{"formula": "Dy2Hf2O7 pyrochlore", "case": "+1% uniaxial strain along [110]", "xc": "GGA-PBEsol", "V/N [Å³/atom]": 12.8}
{"formula": "tetragonal cesium lead iodide", "measured": "CsPbI3 (Pnma): volume = 44.39 Å³/atom (293 K, diffraction)", "xc": "vdW-DF2", "V/N [Å³/atom]": 52.6}
{"formula": "α-quartz SiO2", "sg": "P3121", "case": "+2% biaxial strain in the (0001) plane", "measured": "unstrained SiO2 (P3221): volume = 12.57 Å³/atom (diffraction)", "xc": "BKS (force field)", "V/N [Å³/atom]": 13.2}
{"formula": "ZrTi5N6", "sg": "C2/m", "xc": "GGA-PBE", "V/N [Å³/atom]": 10.0}
{"formula": "La4HfZr2O12", "sg": "R-3", "case": "-1% uniaxial strain along [11-20]", "xc": "PET-OMat-S (machine-learned potential)", "V/N [Å³/atom]": 13.9}
{"formula": "beta-tin nitride", "case": "-3% biaxial strain in the (0001) plane", "xc": "revPBE+D3(BJ)", "V/N [Å³/atom]": 16.4}
{"formula": "HfTi2Nb3C5N", "sg": "Cm", "xc": "GGA-PBE", "V/N [Å³/atom]": 11.0}
{"formula": "AgCl (silver chloride)", "sg": "Pm-3m", "measured": "AgCl (Fm-3m): volume = 21.33 Å³/atom (diffraction)", "xc": "GFN1-xTB (tight binding)", "V/N [Å³/atom]": 19.0}
{"formula": "LuScO3 (lutetium scandate)", "sg": "I4/mcm", "xc": "MACE-MPA-0 (machine-learned potential)", "V/N [Å³/atom]": 12.3}
{"formula": "Sn2GeSiTe8", "sg": "Pmmm", "xc": "PET-OMAD-S (machine-learned potential)", "V/N [Å³/atom]": 31.9}
{"formula": "quartz-type gallium phosphate", "case": "-1.2% biaxial strain in the (0001) plane", "measured": "unstrained GaPO4 (P3121): volume = 12.60 Å³/atom (173 K, diffraction)", "xc": "SevenNet-0 (machine-learned potential)", "V/N [Å³/atom]": 13.4}
{"formula": "InGaZnO4 (IGZO)", "sg": "R3m", "case": "-3.6% uniaxial strain along [0001]", "xc": "GGA-PBEsol", "V/N [Å³/atom]": 11.6}
{"formula": "SmLaSb2Te2", "sg": "P4mm", "xc": "GGA-PBEsol", "V/N [Å³/atom]": 29.2}
{"formula": "Mo4S3Se3Te2", "sg": "Pm", "case": "-1% biaxial strain in the (001) plane", "xc": "PET-MAD-S 1.6+D3(BJ) (machine-learned potential)", "V/N [Å³/atom]": 20.4}
{"formula": "Hf4ZrTa5Si6 (hafnium zirconium tantalum silicide)", "sg": "P3", "case": "+3.6% biaxial strain in the (0001) plane", "xc": "PET-OMat-S (machine-learned potential)", "V/N [Å³/atom]": 18.3}
{"formula": "rhombohedral antimony", "case": "+1% biaxial strain in the (0001) plane", "measured": "unstrained Sb (R-3m): volume = 30.21 Å³/atom (299 K, diffraction)", "xc": "GGA-PBE", "V/N [Å³/atom]": 32.1}
{"formula": "Pb4S3Se", "sg": "Pmmm", "xc": "SevenNet-l3i5 (machine-learned potential)", "V/N [Å³/atom]": 27.8}
{"formula": "SnO2 (tin dioxide)", "sg": "P42/nmc", "measured": "SnO2 (P42/mnm): volume = 11.92 Å³/atom (diffraction)", "xc": "r²SCAN", "V/N [Å³/atom]": 11.4}
{"formula": "2H-copper indium oxide", "measured": "CuInO2 (R-3m): volume = 13.60 Å³/atom (diffraction)", "xc": "GGA-PBE", "V/N [Å³/atom]": 14.2}
{"formula": "SrTl", "sg": "Pm-3m", "measured": "volume = 32.58 Å³/atom (diffraction)", "xc": "GGA-PBE", "V/N [Å³/atom]": 35.0}
{"formula": "Si6O", "sg": "P-31m", "xc": "LDA", "V/N [Å³/atom]": 13.4}
{"formula": "ordered MgS0.5Se0.5", "sg": "R-3m", "case": "+2.4% biaxial strain in the (11-20) plane", "xc": "PET-OMat-S (machine-learned potential)", "V/N [Å³/atom]": 20.0}
{"formula": "Li4Mg", "sg": "C2/m", "case": "-1.5% biaxial strain in the (001) plane", "xc": "MEAM (force field)", "V/N [Å³/atom]": 20.8}
{"formula": "Ti3Nb2Cr3N8 (titanium niobium chromium nitride)", "sg": "Pm", "case": "+1.2% biaxial strain in the (010) plane", "xc": "SevenNet-0 (machine-learned potential)", "V/N [Å³/atom]": 9.9}